With r²SCAN, we obtain for cubic Ta₄GaTe₄Se₄ (space group No. 216) a theoretical band-gap energy of 0.0 eV.
With GLLB-SC, we obtain for an ultrathin sheet of Ge₂SeTe (strained +6% along both in-plane axes) a theoretical minimum direct band gap of 1.779 eV.
Measurements on GaP (sphalerite, F-43m) at ambient pressure find a hole mass of 0.67 m_e. Calculations on rhombohedral gallium phosphide (space group No. 166) (12 GPa) with PBEsol+D3 yield a mh* (harmonic average over directions) of 0.249 m0.
Calculations on tetragonal strontium magnesium tungstate (space group No. 124) with GGA-PBEsol yield a volumetric mass density of 6.393 g/cm3, a ⟨dNN⟩ of 2.062 angstrom, a lattice parameter a of 5.578 angstrom and a c-axis length of 8.004 angstrom.
When SnO2 (P42/mnm) is measured, the volume is 11.91 Å³/atom (diffraction). With SevenNet-0 (machine-learned potential), we obtain for SnO2 (space group P3221) a volume per atom of 18 Å3/atom.
When unstrained InTaO4 (P2/c) is measured, the volume is 11.98 Å³/atom (diffraction). With PET-MAD-S 1.6 (machine-learned potential), we obtain for orthorhombic indium tantalate (space group No. 65) (ε_biax = +1% in the (100) plane) a volume per atom of 12 Å3/atom.
With r²SCAN, we obtain for orthorhombic Sc₂InN₃ (space group No. 71) an ε(0) of 41.
With GGA-PBEsol, we obtain for rhombohedral Ga₃AlP₃As (space group No. 160) a lattice parameter a of 3.887 angstrom, a c-axis length of 38.12 angstrom, a volumetric mass density of 4.035 g/cm3, a ⟨dNN⟩ of 2.367 angstrom, a shortest As nearest-neighbour distance of 2.411 angstrom and a maximum distance from As to its first-shell neighbors of 2.447 angstrom.
Calculations on 4H-silicon carbide (space group No. 186) (ε_biax = -1.5% in the (0001) plane) with r²SCAN yield an elastic strain energy of 9.510 meV atom⁻¹ and a mean in-plane stress σ∥ (positive = tensile) of -9.937 GPa.
Calculations on a sheet of FeI2 with RPBE yield a vacuum work function of 4.8 eV.
With GGA-PBEsol, we obtain for AuAg8In2Sb (space group Amm2) (+0.8% biaxial strain in the (001) plane) a theoretical band-gap energy of 0.0 eV.
With PBE+D3(BJ), we obtain for orthorhombic Cu₂SiP₂Cl₂ (space group No. 42) a theoretical band-gap energy of 0.3 eV.